First-principles data

compound & space group & system & functional & remark & result & experiment \\
\hline
Cd$_{12}$Zn$_{3}$PdTe$_{16}$ & No. 42 & - & r2SCAN+rVV10 & - & formation energy -0.45 eV per atom & - \\
TaPtTe5 & Cmcm & - & r2SCAN+D4 & - & shear modulus G 18 GPa; Young's modulus of elasticity 46 GPa & - \\
Cu$_{2}$InAlSe$_{3}$S & No. 1 & - & r2SCAN+rVV10 & - & ρ$_{calc}$ 5.10 g/cm³; energy relative to competing phases 24 meV atom⁻¹; cohesive energy per atom 3.89 eV per atom & - \\
SrSi$_{2}$O$_{5}$ & No. 64 & - & HSE06 with spin-orbit coupling where it matters, at 300 K & - & n-type DOS effective mass m$_{d}$* at the HSE06 level 0.44 mₑ & - \\
Hg-1223 (Ba$_{2}$Ca$_{2}$Cu$_{3}$HgO$_{8}$) & - & - & r²SCAN & - & cell volume per atom 14.9 Å3/atom & - \\
LuRuO$_{4}$ & No. 14 & (11$\bar{1}$) face & r²SCAN & - & surface formation energy 0.95 J/m² & - \\
Ti$_{3}$Cu$_{4}$Al$_{2}$ & No. 164 & (11$\bar{2}$0) face & r²SCAN & - & work function 4.40 eV & - \\
ErNiSi$_{3}$ & No. 65 & (131) face & RPBE & - & RPBE-calculated carbon adsorption energy ΔE_C* 2.89 eV & - \\
Ti40Ga10PN20 & Amm2 & no spin & r²SCAN & - & theoretical energy band gap 0.00 eV & - \\
In$_{3}$GaP$_{4}$ & No. 121 & - & r²SCAN & - & formation energy -0.40 eV per atom & - \\
ZrGeTe & No. 129 & - & r2SCAN+rVV10 & - & bulk modulus B$_{0}$ 51 GPa & - \\
HgGa$_{2}$Se$_{2}$ & No. 166 & - & vdW-DF3-opt2 & - & cell volume per atom 27.1 Å3/atom & - \\
Zr$_{10}$Ga$_{3}$Bi$_{3}$ & No. 189 & (0001) face & RPBE & - & RPBE-calculated hydrogen adsorption energy ΔE_H* -1.351 eV & - \\
NbBrCl4 & P-1 & (111) surface & r2SCAN+rVV10 & - & surface formation energy 0.15 J/m² & - \\
CaSi2B2O8 & P-1 & - & r²SCAN & - & cell volume per atom 8.3 Å3/atom & CaSi2B2O8 (Pnma): volume 10.46 Å³/atom (diffraction) \\
CdSb$_{2}$O$_{6}$ & No. 162 & (0001) face & r2SCAN+rVV10 & - & ionization energy 7.38 eV & - \\
ThTcBr & R-3m & (0001) surface & r2SCAN+rVV10 & - & work function 4.18 eV & - \\
In$_{17}$RuSe$_{27}$ & No. 1 & - & r2SCAN+rVV10 & the magnetic order is undecided & total magnetic moment per atom 0.00 μB/atom & - \\
Cd5ZnO6 & C2/m & - & HSE06 & - & theoretical energy band gap 1.02 eV & Cd5ZnO6 (alloy, Fm-3m): optical gap 2.88 eV (film, optical absorption) \\
Cs4AuCl & P2/m & neutral Cl vacancy, Cl-rich & r2SCAN+rVV10 & - & defect formation enthalpy ΔH$_{f}$ 4.51 eV & - \\
Rb$_{2}$Pb$_{2}$O$_{3}$ & No. 199 & - & HSE06 & - & theoretical minimum direct energy gap 2.58 eV & - \\
ZrPtGe2 & P4/nmm & (102) surface & r²SCAN & - & surface formation energy 1.27 J/m² & - \\
CrSi15(CN2)8N16 & P1 & - & r²SCAN & - & formation energy -0.73 eV per atom & - \\
HfNbN & No. 129 & - & r²SCAN & - & shear modulus G 119 GPa; Young's modulus of elasticity 302 GPa & - \\
V$_{3}$O$_{7}$(OH) & No. 11 & - & HSE06 & - & theoretical minimum direct energy gap 3.55 eV & - \\
chalcopyrite LiInTe2 & I-42d & - & an optimally tuned hybrid (PBE-based) & - & tuned short-range Fock exchange fraction α 35.4 %; ⟨r²⟩ − ⟨r⟩² of the Wannier function used for tuning 2.87 Å² & - \\
Zr$_{5}$Sn$_{2}$C$_{3}$ & No. 166 & - & r²SCAN & - & ρ$_{calc}$ 7.09 g/cm³; energy relative to competing phases -2 meV atom⁻¹; cohesive energy per atom 6.69 eV per atom; total DOS at the Fermi energy 0.27 per eV per atom & - \\
Ba$_{2}$ZnSe$_{3}$ & No. 62 & - & G0W0@r2SCAN (with r2SCAN's spin-orbit coupling added) & - & theoretical E$_{g}$^dir (G0W0+SOC) 3.10 eV; theoretical E$_{g}$,dir − E$_{g}$ (G0W0+SOC) 0.00 eV & - \\
Au2SbS2 & C2/m & - & r2SCAN+rVV10 & - & ρ$_{calc}$ 7.95 g/cm³; energy relative to competing phases 34 meV atom⁻¹; cohesive energy per atom 3.46 eV per atom & - \\
Zn(N$_{3}$)$_{2}$ & No. 5 & - & derived from HSE06, and from the study of self-trapping (r2SCAN, with the carrier's self-interaction removed), with any spin-orbit correction & - & theoretical bandgap with any SOC correction, minus the depth of the hole polaron level 3.43 eV & - \\
CaZn5 & P6/mmm & (10-10) surface & r²SCAN & on the CaZn side of (10−10), C next to Zn, H to Ca and Zn & energy of dissociatively adsorbed CH$_{4}$ with adjacent fragments, using the r²SCAN functional -0.12 eV & - \\
K$_{2}$CdO$_{2}$ & No. 60 & - & DD-RSH-CAM with spin-orbit coupling & - & theoretical E$_{g}$^dir − E$_{g}$ (DD-RSH-CAM) 0.08 eV & - \\